Computed values

- cubic ScNiCuAl in #216: MACE-MPA-0 (machine-learned potential) energy of formation -0.50 eV/atom
- tetragonal ZrZnAl2 in #123: LDA energy of formation -0.51 eV/atom
- GdIrSi3 in I4mm: GGA-PBEsol energy of formation -0.88 eV/atom
- triclinic SrAs2Se2S2 in #1: r2SCAN+D3(BJ)-ATM (remark: doubtful: it includes the strain energy of another functional's geometry) energy of formation -0.79 eV/atom
- Hf2VIn in P4/mmm: rSCAN energy of formation -0.11 eV/atom
- orthorhombic Ta4Mo3Pt in #47: r²SCAN energy of formation -0.33 eV/atom
- CaYTiPt2 in I-4m2: rVV10 (remark: doubtful: it includes the strain energy of another functional's geometry) energy of formation -0.75 eV/atom
- LaAgMgAl4 in P4/mmm: LDA energy of formation -0.20 eV/atom
- orthorhombic HfZrBi2S2 in #44: r²SCAN energy of formation -0.90 eV/atom
- monoclinic W4S2TeSe5 in #8: r2SCAN+rVV10 energy of formation -0.62 eV/atom
- NbRh2Zn in P4/mmm: r2SCAN+SOC energy of formation -0.49 eV/atom
- tetragonal Al2Se3 in #109: rMS-RPBEl energy of formation -0.85 eV/atom; vs observed: Al2Se3 (Cc): formation enthalpy = -569 kJ/mol (298 K, thermochemical tables)